Simulation summary

SiGe (No. 156), +1.6% biaxial strain parallel to (0001) by PET-OMAD-S (machine-learned potential) => atomic volume 21.8 Å3/atom
Cs₂CaZnBr₆ (No. 225) by DFT-PBE => effective mass of electrons 0.32 m0
In3GaAl2N6 (P3m1), +0.8% uniaxial strain along [11-20] by PET-OMat-S (machine-learned potential) => atomic volume 13.5 Å3/atom
CoPd3Ge2 (Amm2) by DFT-r2SCAN => atomic volume 14.9 Å3/atom
Fe₂Cu₂InAl (No. 187), in the unit cell of Pt₂Cu₂InAl by DFT-PBE => net magnetization 0.82 μB/atom
Cu₂InGaO₄ (No. 164) by DFT-PBEsol => K_0 146 GPa
Y2GeO5 (C2/c), +1.6% biaxial strain in the (001) plane by DFT-PBE => lattice parameter a 15.17 Å, length of lattice vector b 7.031 Å, c-axis lattice parameter 10.50 Å, density 4.633 g/cm3, mean nearest-neighbour distance 1.940 Å, shortest Ge nearest-neighbour distance 1.766 Å; vs observed: Y2GeO5 (C2/c): b = 6.829 Å (300 K, powder XRD, on the paper's own axes); unstrained Y2GeO5 (phase not stated): density = 4.83 g/cm³
Mg₃Zn₅S₄Se₄ (No. 6) by DFT-PBEsol => shortest Se nearest-neighbour distance 2.424 Å, maximum first-shell Se–neighbour separation r_max 2.554 Å